First-principles data

Q: What does r2SCAN+rVV10 give for CoNi3GeSi3 in Pm (at 1.5 GPa)?
A: The theoretical E_gap is 0.00 eV.

Q: What does GGA-PBE give for TiZrSi4 in Amm2?
A: The theoretical E_gap is 0.00 eV.

Task: estimate the LDA result for Na2 Te4 Zn3 in P-43m (biaxially strained by -0.5% in the (111) plane).
Answer: theoretical E_gap 0.95 eV

Q: What does GGA-PBEsol give for Nb2S5 in I4/mmm (at 4 GPa)?
A: The theoretical E_gap is 0.00 eV.

Task: estimate the HSE06@PBE result for In1 O6 Pb2 Ta1 in I4/m.
Answer: theoretical E_gap 3.37 eV

Q: What does optB88-vdW give for Ba3 Hf1 O9 Sn2 in P4/mmm?
A: The theoretical E_gap is 0.97 eV.

Q: What does HSE06@PBE give for calcite-type InBO3 in R-3c (-3% biaxial strain in the (10-10) plane)?
A: The theoretical E_gap is 4.84 eV.
Experimentally, unstrained InBO3 (R-3c) has a band gap of 5.4 eV (powder).

Q: What does PBE0@PBE give for In2GaBN4 in P3m1?
A: The theoretical E_gap is 1.73 eV.

Task: estimate the HSE result for PdPt3S3Te in Pm.
Answer: theoretical E_gap 0.74 eV

Q: What does HSE give for O4 Si1 Sn1 in I-4m2?
A: The theoretical E_gap is 3.91 eV.

Task: estimate the GGA-PBE result for As2 Fe1 Mo1 in Pmn2_1 (biaxially strained by -4.5% in the (100) plane).
Answer: theoretical E_gap 0.00 eV

Task: estimate the PBE+D3(BJ)+SOC result for C1 Ge1 Sn2 in P-4m2 (at a pressure of 6 GPa).
Answer: theoretical E_gap 0.00 eV

Task: estimate the LDA result for Mo1 Si4 W1 in Cmme.
Answer: theoretical E_gap 0.00 eV

Q: What does GGA-PBE give for C3 Mo2 N4 Ti5 in Cm (biaxially strained by -3% in the (001) plane)?
A: The theoretical E_gap is 0.00 eV.

Task: estimate the PW91 result for Cd4SSe2Te in P3m1 (+1.5% biaxial strain in the (0001) plane) (remark: doubtful: the gap is so narrow that the bands may be crossed or inverted).
Answer: theoretical E_gap 0.08 eV

Q: What does vdW-DF-cx give for C1 P2 Th1 in R-3m?
A: The theoretical E_gap is 0.00 eV.

Task: estimate the r²SCAN result for As1 Ba2 Bi1 Cd2 F2 in P4mm (biaxially strained by -1% in the (001) plane).
Answer: theoretical E_gap 0.87 eV

Q: What does GGA-PBEsol give for Ga1 Na1 Se1 Te1 in P4mm?
A: The theoretical E_gap is 0.00 eV.

Task: estimate the GW (G0W0@PBE) result for F1 H7 Mg4 in Amm2.
Answer: theoretical E_gap 6.25 eV

Task: estimate the mBJ result for Al1 Ga2 P3 in P3m1 ([11-20]–[1-100] shear strain: +3.6%).
Answer: theoretical E_gap 2.19 eV

Q: What does PBE0 give for O6 Pb2 Ti1 Zr1 in Pmm2 (under biaxial strain of +2.25% in the (010) plane, other dimensions fixed)?
A: The theoretical E_gap is 4.07 eV.

Q: What does GGA-PBE give for Co2 Mo2 Ni1 Si4 in P3m1 (biaxially strained by -1.5% in the (0001) plane)?
A: The theoretical E_gap is 0.00 eV.

Q: What does PBE+D3 give for Mg1 O6 Zn5 in R3?
A: The theoretical E_gap is 1.20 eV.

Q: What does AM05 give for arsenopyrite FeAsS (biaxially strained by -1.5% in the (001) plane)?
A: The theoretical E_gap is 0.74 eV.
Measurements on unstrained FeAsS (P21/c) find a band gap of 0.78 eV.